Calculated properties

formula, symmetry, system, method, remark, result, experimental value
A15 PtTi3, -, -, SCAN+rVV10, -, mean density of states in a window of roughly ±0.2 eV centred on EF 1.151 states/eV per atom, -
ZnHf2La, No. 123, -, MS-PBEl, -, mean density of states in a window of roughly ±0.2 eV centred on EF 0.666 states/eV per atom; Fermi velocity averaged over the Fermi surface 3.370 10⁵ m/s, -
NbHfO4, No. 119, under 4 GPa pressure, DFT (PBEsol), -, mean density of states in a window of roughly ±0.2 eV centred on EF 0.745 states/eV per atom; direction-averaged ωp 2.282 eV; unscreened plasma energy in the basal plane 2.707 eV; ωp ∥ c 0.984 eV; directionally averaged resistivity–mean free path product 17.07 10⁻¹⁶ Ω m²; resistivity–mean free path product in the basal plane 12.47 10⁻¹⁶ Ω m², -
Nb2TiZrN4, No. 47, in the ZrTiV2N4 lattice, optB88-vdW, -, mean density of states in a window of roughly ±0.2 eV centred on EF 0.427 states/eV per atom, -
Fe3Ge, No. 221, uniaxially strained by -1% along [111], r2SCAN meta-GGA, -, "mean density of states in a window of roughly ±0.2 eV centred on EF 0.393 states/eV per atom; Fermi velocity averaged over the Fermi surface 5.273 10⁵ m/s; spin polarization P close to the Fermi level 9.30 %; maximum atom-resolved spin moment 2.738 μB; E_strained − E_unstrained 1.173 meV per atom; uniaxial stress (+ tensile, − compressive) -2.858 GPa", "unstrained Fe3Ge (Pm-3m): ordered moment 2.2 μB (for Fe, magnetization and Mossbauer spectroscopy)"
IrRu5CrTi, No. 38, under 12 GPa pressure, r2SCAN+SOC, -, mean density of states in a window of roughly ±0.2 eV centred on EF 0.940 states/eV per atom, -
3R-NbS2, R3m, -0.5% biaxial strain in the (0001) plane, optB88-vdW, -, mean density of states in a window of roughly ±0.2 eV centred on EF 0.958 states/eV per atom; Fermi velocity averaged over the Fermi surface 2.154 10⁵ m/s; E_strained − E_unstrained 0.568 meV per atom; half-trace of the in-plane stress tensor (compression negative) -1.194 GPa, -
β-MoB, Cmcm, +1.6% biaxial strain in the (001) plane, r2SCAN meta-GGA, -, mean density of states in a window of roughly ±0.2 eV centred on EF 0.466 states/eV per atom; Fermi velocity averaged over the Fermi surface 5.799 10⁵ m/s; E_strained − E_unstrained 9.791 meV per atom; half-trace of the in-plane stress tensor (compression negative) 9.290 GPa, -
Al2PdPtZr2, No. 187, in the Zr2PtPdGa2 lattice, r2SCAN meta-GGA, -, mean density of states in a window of roughly ±0.2 eV centred on EF 0.676 states/eV per atom; direction-averaged ωp 5.019 eV; unscreened plasma energy in the basal plane 3.438 eV; ωp ∥ c 7.207 eV; directionally averaged resistivity–mean free path product 10.01 10⁻¹⁶ Ω m²; resistivity–mean free path product in the basal plane 21.68 10⁻¹⁶ Ω m², -
ZrNbCN, No. 160, in the VZrCN lattice, r2SCAN+SOC, -, mean density of states in a window of roughly ±0.2 eV centred on EF 0.292 states/eV per atom, -
CaGa3, Pm-3m, -, MS1, -, mean density of states in a window of roughly ±0.2 eV centred on EF 0.411 states/eV per atom; Fermi velocity averaged over the Fermi surface 10.23 10⁵ m/s, -
ZnSbAs2, Cm, on the lattice of SnSbAs2, SG4, "doubtful: a control may not isolate what it is meant to, or may not be quite as described", mean density of states in a window of roughly ±0.2 eV centred on EF 0.476 states/eV per atom; Fermi velocity averaged over the Fermi surface 6.243 10⁵ m/s, -
SnAuAg, No. 166, -, HSE06 hybrid DFT, -, mean density of states in a window of roughly ±0.2 eV centred on EF 0.269 states/eV per atom, -
HfNiCuAl, F-43m, -, HSE06 hybrid DFT, -, mean density of states in a window of roughly ±0.2 eV centred on EF 0.281 states/eV per atom; Fermi velocity averaged over the Fermi surface 5.619 10⁵ m/s; GH 57.69 GPa; E_VRH 153.8 GPa; elastic stiffness constant C11 208.8 GPa; elastic stiffness constant C12 125.3 GPa, -
MnV2, No. 139, -, r2SCAN meta-GGA, -, mean density of states in a window of roughly ±0.2 eV centred on EF 0.464 states/eV per atom; Fermi velocity averaged over the Fermi surface 5.122 10⁵ m/s, -
MgHf2Rh, P4mm, at 6 GPa, DFT-LDA, -, mean density of states in a window of roughly ±0.2 eV centred on EF 0.401 states/eV per atom; Fermi velocity averaged over the Fermi surface 4.553 10⁵ m/s, -
CuAu2SbS4, No. 121, in the Ag2CuSbS4 lattice, r2SCAN meta-GGA, -, mean density of states in a window of roughly ±0.2 eV centred on EF 0.235 states/eV per atom, -
Co2Si, No. 189, -, HSE06 hybrid DFT, -, mean density of states in a window of roughly ±0.2 eV centred on EF 0.162 states/eV per atom; spin polarization P close to the Fermi level -22.26 %; maximum atom-resolved spin moment 1.486 μB, -
InSnAu4, No. 65, -, SOGGA, -, mean density of states in a window of roughly ±0.2 eV centred on EF 0.327 states/eV per atom, -
GaAgZr4, No. 97, uniaxially strained by -2.4% along [100], HSE06 hybrid DFT, -, mean density of states in a window of roughly ±0.2 eV centred on EF 0.836 states/eV per atom, -
HfAl2N2, No. 166, -, r2SCAN+D3(BJ), -, mean density of states in a window of roughly ±0.2 eV centred on EF 0.292 states/eV per atom, -
AlPd2Nb, No. 123, under 8 GPa pressure, r2SCAN+SOC, -, mean density of states in a window of roughly ±0.2 eV centred on EF 0.545 states/eV per atom; Fermi velocity averaged over the Fermi surface 5.002 10⁵ m/s, -
Ru3Zr2Hf, No. 123, -, r2SCAN meta-GGA, -, mean density of states in a window of roughly ±0.2 eV centred on EF 0.238 states/eV per atom; direction-averaged ωp 4.468 eV; unscreened plasma energy in the basal plane 4.564 eV; ωp ∥ c 4.269 eV; directionally averaged resistivity–mean free path product 19.66 10⁻¹⁶ Ω m²; resistivity–mean free path product in the basal plane 19.00 10⁻¹⁶ Ω m², -
NbTaHfC2, No. 44, -1% (001) biaxial strain, optB88-vdW, -, mean density of states in a window of roughly ±0.2 eV centred on EF 0.294 states/eV per atom, -
Mo3Ta2, No. 166, -, DFT (PBEsol), -, mean density of states in a window of roughly ±0.2 eV centred on EF 0.484 states/eV per atom; GH 107.2 GPa; E_VRH 281.8 GPa; elastic stiffness constant C11 394.7 GPa; elastic stiffness constant C12 176.7 GPa; elastic stiffness constant C13 196.9 GPa, -
Co2PdPt5, I4/mmm, +2.4% uniaxial strain along [001], r2SCAN+rVV10, -, "mean density of states in a window of roughly ±0.2 eV centred on EF 0.776 states/eV per atom; spin polarization P close to the Fermi level -20.96 %; maximum atom-resolved spin moment 2.272 μB; uniaxial stress (+ tensile, − compressive) 4.854 GPa", -
TiHfW2N4, Pmm2, -, r2SCAN meta-GGA, -, mean density of states in a window of roughly ±0.2 eV centred on EF 0.243 states/eV per atom; spin polarization P close to the Fermi level -25.57 %; maximum atom-resolved spin moment 0.165 μB, -
SnZnAu2Mg, No. 156, in the MgAu2ZnAl lattice, AM05, -, mean density of states in a window of roughly ±0.2 eV centred on EF 0.179 states/eV per atom, -
ordered Mo0.25W0.75, No. 123, -, SOGGA, -, mean density of states in a window of roughly ±0.2 eV centred on EF 0.481 states/eV per atom; Fermi velocity averaged over the Fermi surface 5.712 10⁵ m/s, -
CdSnSe2, P4/mmm, on the lattice of CdHgSe2, BEEF-vdW, -, mean density of states in a window of roughly ±0.2 eV centred on EF 0.191 states/eV per atom; Fermi velocity averaged over the Fermi surface 7.190 10⁵ m/s, -
Pb2In2STe4, R3m, on the lattice of Pb2Bi2STe4, rVV10, -, mean density of states in a window of roughly ±0.2 eV centred on EF 0.321 states/eV per atom, -
Mn4TiNb, No. 216, -, mBEEF, doubtful, mean density of states in a window of roughly ±0.2 eV centred on EF 0.560 states/eV per atom; spin polarization P close to the Fermi level 29.55 %; maximum atom-resolved spin moment 1.938 μB, -